Simulation summary

Compound; Space group; Case; Functional; Remark; Result; observed
Cs2AuBiBr6; P4/mmm; at 1 GPa; SevenNet-l3i5 (machine-learned potential); -; atomic volume 36.5 Å^3/atom; -
WCuO₃; Pm-3m, No. 221; -; MACE-MPA-0 (machine-learned potential); without LO-TO splitting; highest-frequency Γ mode without LO–TO splitting 537 cm⁻¹; -
SnZrTe₄; P-4m2, No. 115; -; AM05; -; mean density of states in a window of roughly ±0.2 eV centred on EF 0.542 states/eV per atom; -
MgCdS₂; P3m1, No. 156; -; B3LYP; -; calculated bandgap energy 3.31 eV; -
Ga5ScN6; R3; -; MACE-MPA-0+D3(BJ) (machine-learned potential); -; "elastic stiffness coefficient c44 73.58 GPa; Poisson's ratio (Voigt–Reuss–Hill average) 0.278; polycrystalline P-wave velocity 6.987 km s⁻¹; transverse acoustic velocity vT in polycrystalline form 3.875 km s⁻¹; Debye temperature from elastic wave velocities 565.5 K"; -
Ti₂HfSr₃O₉; P4/mmm, No. 123; -; r2SCAN; -; electron effective mass m* 0.67 m₀; -
Zn₂BaF₆; P-3m1, No. 164; -; PBEsol; -; "density ρ 5.149 g/cc; average nearest-neighbor distance 2.111 angstrom; unit cell dimension a 4.039 angstrom; unit-cell edge length c 17.44 angstrom; mean distance between the zinc site and the 8 closest atoms 2.277 angstrom"; -
SnNiAg₂; Pmm2, No. 25; under biaxial strain of +4.5% in the (001) plane; PBEsol; -; "mean density of states in a window of roughly ±0.2 eV centred on EF 0.486 states/eV per atom; elastic strain energy 21.89 meV per atom; mean in-plane stress σ∥ (positive = tensile) 4.777 GPa"; -
3C-SiC; F-43m; -1% uniaxial strain along [001]; PBEsol; -; atomic volume 10.4 Å^3/atom; unstrained SiC (F-43m): volume 10.35 Å³/atom (diffraction)
Al₂Ga₄PAs₅; Cm, No. 8; under biaxial strain of -1.5% in the (100) plane; PBE0@PBE; -; calculated minimum direct energy gap 2.501 eV; -
W2MoGe2Si4; C2/m; -; PBEsol; -; mean density of states in a window of roughly ±0.2 eV centred on EF 0.119 states/eV per atom; -
MoSTe; P6₃mc, No. 186; -; PBE+D3(BJ); -; calculated bandgap energy 0.37 eV; -
CaAl2ZrO6; R32; at 3 GPa; HSE06@PBE; -; calculated bandgap energy 5.72 eV; -
Hf₂ScKO₆; C2/m, No. 12; -; MACE-MPA-0 (machine-learned potential); -; atomic volume 16.2 Å^3/atom; -
Cd₄SeTe₃; Cm, No. 8; under biaxial strain of +2.4% in the (100) plane, other dimensions fixed; PBEsol; -; calculated bandgap energy 0.30 eV; -
Co₂Ag₂TeO₆; C2/m, No. 12; -; r2SCAN; -; magnetic moment per atom 0.00 Bohr magnetons per atom; -
CdSnO₂; Cm, No. 8; Cm configuration, 33% heteroatomic pairs; PBE; -; "density ρ 5.576 g/cc; average nearest-neighbor distance 2.138 angstrom; unit cell dimension a 14.92 angstrom; unit-cell parameter b 5.687 angstrom; unit-cell edge length c 5.625 angstrom; angle between the a and c axes of the conventional cell 99.96 °"; -
Al₅Ag₂Co; P-3m1, No. 164; uniaxial [0001] strain of +1.6%; MS2; -; magnetic moment per atom 0.13 Bohr magnetons per atom; -
SnAg₂Cu; Fm-3m, No. 225; same cell size and shape as LiAg₂Sn; PBE; -; "average nearest-neighbor distance 2.894 angstrom; mean distance between the copper site and the 8 closest atoms 2.894 angstrom"; -
Ga3AlAs4; P-4m2; -; r2SCAN; -; E_f -0.50 eV atom⁻¹; -
In2SeS; P-6m2; -; PBE+D3(BJ); -; E_f -0.54 eV atom⁻¹; -
SrKCO₃F; P-6m2, No. 187; uniaxial ε_[0001] = +4.5%, ε⊥ = 0; r2SCAN; -; static dielectric constant κ 11.2; -
Nb₆CN₂; P312, No. 149; -; PBE; doubtful: it includes the strain energy of another functional's geometry; E_f -0.84 eV atom⁻¹; -
Ba2CaTeO6; Fm-3m; at 6 GPa; PBEsol; doubtful; min. optical phonon freq. at Γ (imag. as negative) 12.37 cm⁻¹; -
NiLaSi; I4₁md, No. 109; -; PBE; -; atomic volume 20.7 Å^3/atom; -
Hf3P2S3; P-62m; -4.5% biaxial strain in the (0001) plane; r2SCAN; -; mean density of states in a window of roughly ±0.2 eV centred on EF 0.125 states/eV per atom; -
bcc Fe; Im-3m; +2% biaxial strain in the (001) plane, other dimensions held; r2SCAN; -; magnetic moment per atom 2.65 Bohr magnetons per atom; unstrained Fe (Im-3m): saturation moment per atom 2.22 μB (ground state)
VTiW₂O₈; Pmmm, No. 47; under biaxial strain of +3% in the (001) plane; LDA; doubtful; calculated bandgap energy 0.00 eV; -
rock salt lanthanum monosulfide; Fm-3m, No. 225; -; MACE-MPA-0 (machine-learned potential); -; "isotropic shear modulus μ (Hill approximation) 39.33 GPa; isotropic Young's modulus in the Voigt–Reuss–Hill (VRH) scheme 101.6 GPa; elastic stiffness coefficient c11 187.7 GPa; elastic stiffness coefficient c12 28.07 GPa; elastic stiffness coefficient c44 23.44 GPa; Poisson's ratio (Voigt–Reuss–Hill average) 0.292"; -
PbO; -; sheet, +0.5% biaxial strain in its plane; PBEsol; -; "average nearest-neighbor distance 2.323 angstrom; thickness between the outermost atoms 2.381 angstrom; shortest O–neighbor distance in the first coordination shell 2.323 angstrom; distance from O to its farthest first-shell neighbor 2.323 angstrom"; -
rubidium chloride; Pm-3m, No. 221; -; HSE06; -; calculated bandgap energy 6.07 eV; RbCl (NaCl structure, Fm-3m): band gap 8.5 eV
Pb₂SbNbO₆; Amm2, No. 38; under biaxial strain of +1% in the (010) plane; PBE; -; atomic volume 19.6 Å^3/atom; -